Calculated properties

Sr (space group Fm-3m, no. 225)
functional: WC
volume: 52 Å³ per atom
experiment: volume 56.32 Å³/atom (diffraction)

wurtzite BP (space group P6₃mc, no. 186)
functional: rev-vdW-DF2
Voigt–Reuss–Hill shear modulus: 162.8 GPa
E_VRH: 367.4 GPa
relative total energy (P63/mmc phase taken as zero): -414.7 meV atom⁻¹
Hill-averaged Poisson ratio: 0.128
hardness (Vickers, empirical estimate): 24.59 GPa
experiment: BP (F-43m): shear modulus 136 GPa, Young's modulus 324 GPa, Poisson's ratio 0.19, Knoop hardness 32 GPa

K2O6BrCl (space group R3m), +3.6% uniaxial strain along [1-100], other dimensions held
functional: LDA
directionally averaged hole effective mass (harmonic mean): 2.716 m_0

HfSnO₄ (space group Cmmm, no. 65), uniaxial [010] strain of -1%
functional: LDA
volume: 12 Å³ per atom

NaCd (space group Pmmn, no. 59), uniaxial [100] strain of -2.4%
functional: PBEsol
unit-cell edge length a: 3.063 Å
b-axis length: 5.182 Å
c: 5.990 Å
density: 4.729 g/cc
avg. NN distance rNN: 3.063 Å
distance from sodium to the closest atom in its first coordination shell: 3.063 Å

Ge₂SiN₄ (space group P2₁/m, no. 11), biaxial ε∥ = -3%, (001) plane
functional: PBE
maximum first-shell bond length around germanium: 1.856 Å
lattice strain perpendicular to the (001) planes: 2.203 %

Hg₅STe₄ (space group R3m, no. 160)
functional: WC
remark: doubtful
near-Fermi-level density of states (DOS, window half-width ≈ 0.2 eV): 0.060 states/eV per atom

Ba₂GaVO₆ (space group Fm-3m, no. 225)
functional: PBE+U
volume: 13 Å³ per atom

NbSn (space group P6₃mc, no. 186)
functional: PBE
near-Fermi-level density of states (DOS, window half-width ≈ 0.2 eV): 1.371 states/eV per atom

Ti₃GeO₈ (space group Cmmm, no. 65), lattice parameters set to Sn₃GeO₈ values
functional: LAK
computed smallest direct gap: 1.732 eV

Cs₂ZrI₆ (space group Fm-3m, no. 225), biaxial ε∥ = +0.8%, (001) plane
functional: GLLB-SC
computed energy gap: 3.1 eV

Ni₂TaSi (space group P4mm, no. 99)
functional: LDA
computed energy gap: 0.0 eV